compound & space group & case & functional & remark & result & measured \\
\hline
triclinic Li$_{2}$Cs$_{2}$SiO$_{4}$ & P$\bar{1}$, triclinic & -2.4% (100) biaxial strain & GGA-PBE & - & average electron effective mass 0.46 m_e & - \\
hexagonal LiTaS$_{2}$ & P6$_{3}$/mmc, hexagonal & - & r2SCAN meta-GGA & without LO-TO splitting & ω$_{max}$(Γ) 636 cm^-1 & - \\
trigonal Cu$_{6}$SeS$_{5}$ & P3m1, trigonal & at 3 GPa & GGA-PBE & - & lattice parameter a 3.789 Å; c lattice constant 16.50 Å; volumetric mass density 5.022 g/cm^3; mean nearest-neighbour distance 2.221 Å; shortest Cu–X distance (X in the first shell) 2.190 Å; longest Cu–X distance (X = first-shell neighbor) 2.363 Å & - \\
tetragonal BiPrSe$_{2}$Cl$_{2}$ & P4mm, tetragonal & constrained to the PrBiTe$_{2}$Cl$_{2}$ lattice & HSE06 hybrid DFT & - & largest local magnetic moment (spin contribution) 1.911 μB & - \\
monoclinic Cu$_{5}$Ni & C2/m, monoclinic & - & r2SCAN meta-GGA & doubtful: it includes the strain energy of another functional's geometry & formation enthalpy 0.02 eV atom⁻¹ & - \\
cubic Co$_{3}$Pd & Pm$\bar{3}$m, cubic & - & PET-OMat-S (machine-learned potential) & - & VRH shear modulus G 88.00 GPa; VRH Young's modulus 224.7 GPa; elastic modulus C$_{11}$ 238.7 GPa; elastic modulus C$_{12}$ 132.5 GPa; elastic modulus C$_{44}$ 123.5 GPa; Hill-averaged Poisson ratio 0.277 & - \\
ilmenite-type NbLiO$_{3}$ & R$\bar{3}$, rhombohedral & - & SevenNet-0+D3(BJ) (machine-learned potential) & - & volume 11.2 Å^3/atom & volume = 11.26 Å³/atom (diffraction) \\
tetragonal Sn$_{2}$LaNaO$_{6}$ & I$\bar{4}$2m, tetragonal & - & GGA-PBEsol & - & formation enthalpy -2.17 eV atom⁻¹ & - \\